Computed values

chalcopyrite ZnSnAs2 by PBEsol+D3 -> mean atomic volume 24 Å³ per atom; vs observed: volume = 25.04 Å³/atom (diffraction)
SrAl (P6_3/mmc) by PET-MAD-S 1.6 (machine-learned potential) -> mean atomic volume 37 Å³ per atom
In5Cl3I2 (C2/m) by PET-OMat-S (machine-learned potential) -> mean atomic volume 38 Å³ per atom
MgSnO3 (Cmcm) by HSE06 -> mean atomic volume 11 Å³ per atom
FeNi5P (P4/mmm) by PET-OMat-S (machine-learned potential) -> mean atomic volume 11 Å³ per atom
TaWN (P4/nmm) by PET-OMat-S (machine-learned potential) -> mean atomic volume 13 Å³ per atom
K4CdP2 (R-3m) by PBEsol -> mean atomic volume 35 Å³ per atom
La7NdRh2Ag6 (Fmm2) by PBEsol -> mean atomic volume 26 Å³ per atom
BaPbFeNbO6 (F-43m) by SCAN0 -> mean atomic volume 13 Å³ per atom
Nb3VCu8 (C2/m) by PET-OMat-S (machine-learned potential) -> mean atomic volume 14 Å³ per atom
In3GaAl4SbAs7 (Pm) by vdW-DF2 -> mean atomic volume 29 Å³ per atom
NbMoC2 (P-62m) by HSE06 -> mean atomic volume 11 Å³ per atom
Hf2Zr3Se10 (C2/m) by r²SCAN+D3(BJ)-ATM -> mean atomic volume 26 Å³ per atom
SrSbS2I (P2_1/m) by PET-OMat-S (machine-learned potential) -> mean atomic volume 35 Å³ per atom
HfTa2TiSi2 (Pmc2_1) by r2SCAN -> mean atomic volume 16 Å³ per atom
Sr2SnTiO6 (Fm-3m) by rigid-ion Morse (force field) -> mean atomic volume 13 Å³ per atom
Cu3Si2 (R-3m) by r2SCAN -> mean atomic volume 12 Å³ per atom
Pb4S3Te (Fmmm) by HSE06 -> mean atomic volume 29 Å³ per atom
Sc2CoSiGe (C2/m) by PET-OMat-S (machine-learned potential) -> mean atomic volume 17 Å³ per atom
Fe2Si3Ge5As3P5 (P1) by PBEsol -> mean atomic volume 17 Å³ per atom
Ta4GaTe4S4 (F-43m) by PET-MAD-S 1.6 (machine-learned potential) -> mean atomic volume 25 Å³ per atom
B8As3P5 (Cm) by PBEsol -> mean atomic volume 12 Å³ per atom
MoWPd2Pt2 (Pmm2) by PBEsol -> mean atomic volume 15 Å³ per atom
Mg2HfPb (P4/mmm) by HISS -> mean atomic volume 22 Å³ per atom
MgZr3Co4 (C2/m) by MACE-MPA-0 (machine-learned potential) -> mean atomic volume 16 Å³ per atom
Zn2Cu2Sn3SiP8 (C2) by PBEsol -> mean atomic volume 21 Å³ per atom
NaZrS2 (R-3m) by PET-OMat-S (machine-learned potential) -> mean atomic volume 20 Å³ per atom
Co2Ni3 (I4/mmm) by PET-OMat-S (machine-learned potential) -> mean atomic volume 11 Å³ per atom
ScAgSe2 (P2_12_12_1) by r2SCAN -> mean atomic volume 22 Å³ per atom
Hf5RhSb2 (I4/mcm) by PET-MAD-S 1.6 (machine-learned potential) -> mean atomic volume 21 Å³ per atom
ZrPdHg2 (P4/mmm) by r2SCAN -> mean atomic volume 20 Å³ per atom
Fe4CoPt2Ni (P4mm) by MACE-MPA-0 (machine-learned potential) -> mean atomic volume 13 Å³ per atom